Formula	Symmetry	Case	expt.	Method	Remark	Energy of formation [eV per atom]
AgIn2	I4/mmm	started as Fmmm	-	DFT (PBEsol)	doubtful: it includes the strain energy of another functional's geometry	0.0
sodium tantalum niobium oxide (Na2TaNbO6)	No. 146	-	-	DFT (PBEsol)	doubtful: it includes the strain energy of another functional's geometry	-2.6
orthorhombic MgSiN2	No. 33	-	-	DFT (r2SCAN)	doubtful: it includes the strain energy of another functional's geometry	-1.4
intermetallic CoNiCuAl3	No. 156	-	-	DFT (PBEsol)	-	-0.5
NaPb2O6I	Fm-3m	-	-	DFT (PBE)	-	-1.0
chromium niobium sulfide (CrNbS4)	No. 65	-	-	MACE-MPA-0 (machine-learned potential)	-	-0.7
Al6 Ga1 N8 Sb1	No. 6	-	-	DFT (PBEsol)	-	-1.0
VZr3S2Se6	Pm	-	-	PBE+D3(BJ)	-	-1.2
copper tin sulfide (CuSnS2)	No. 99	-	-	DFT (LDA)	-	-0.3
lead titanium molybdenum oxide (Pb2TiMoO6)	No. 225	-	-	DFT (r2SCAN)	doubtful: it includes the strain energy of another functional's geometry	-2.1
Al2 Ga2 Ge1 O8	No. 8	-	-	DFT (PBE)	-	-2.2
iridium palladium silicide (IrPd3Si4)	No. 6	-	-	PET-OMat-S (machine-learned potential)	-	-0.6
niobium titanium nitride (NbTiN2)	No. 5	-	-	PET-OMat-S (machine-learned potential)	-	-1.4
intermetallic TiTaNb5Ru7	No. 38	-	-	DFT (r2SCAN)	-	-0.4
Mn1 O4 S1	No. 63	ferromagnetic order	Mn1 O4 S1 (orthorhombic, Cmcm): formation enthalpy = -1065.2 kJ/mol	AM05	-	-1.4
rhombohedral double perovskite Ba2BiTaO6	-	-	-	DFT (PBE)	-	-2.5
Al2 B1 In1 N4	No. 156	-	-	PET-MAD-S 1.6 (machine-learned potential)	-	-0.8
Sn2ZnO3	P4/nmm	-	-	MACE-MPA-0+D3(BJ) (machine-learned potential)	-	-1.4
MgCuSn2H6	Amm2	-	-	PW91	doubtful: it includes the strain energy of another functional's geometry	0.3
WMoTe4	P-6m2	-	-	optB88-vdW	doubtful: it includes the strain energy of another functional's geometry	0.0
ordered Hf0.5Ti0.5O2	No. 125	input structure in space group P4/nbm	HfTiO4 (orthorhombic alpha-PbO2 type, disordered, Pbcn): formation enthalpy = -2034 kJ/mol (powder, 298 K, oxide-melt solution calorimetry with tabulated oxide enthalpies)	DFT (PBEsol)	-	-3.4
SrCa2Zr2Nb2O12	R-3m	-	-	DFT (PBEsol)	-	-3.1
As1 In1 P1 Sb1	No. 25	-	-	DFT (r2SCAN)	doubtful: it relaxed to a cell whose proportions differ from the given one's by over 8%	0.0
potassium sodium gallium oxide (KNaGa2O4)	No. 1	-	-	r2SCAN+rVV10	doubtful: it includes the strain energy of another functional's geometry	-2.0
RuCo3	C2/m	-	-	PET-OMat-S (machine-learned potential)	-	0.1
intermetallic BaAl2	No. 227	-	-	DFT (r2SCAN)	-	-0.2
Ge1 Se4 Ti1	No. 10	-	-	DFT (PBE)	doubtful: it includes the strain energy of another functional's geometry	-0.6
magnesium copper oxide (MgCuO2)	No. 123	-	-	vdW-DF-cx	-	-1.6
intermetallic LiCu6Cd	No. 123	-	-	PET-OMat-S (machine-learned potential)	-	0.0
HfZrGeTiO8	I-4	-	-	RPBE	-	-2.7
intermetallic CoCu	No. 187	-	-	DFT (PBE)	-	0.1
Na2NiAs2	Cmcm	-	-	MACE-MPA-0 (machine-learned potential)	-	-0.4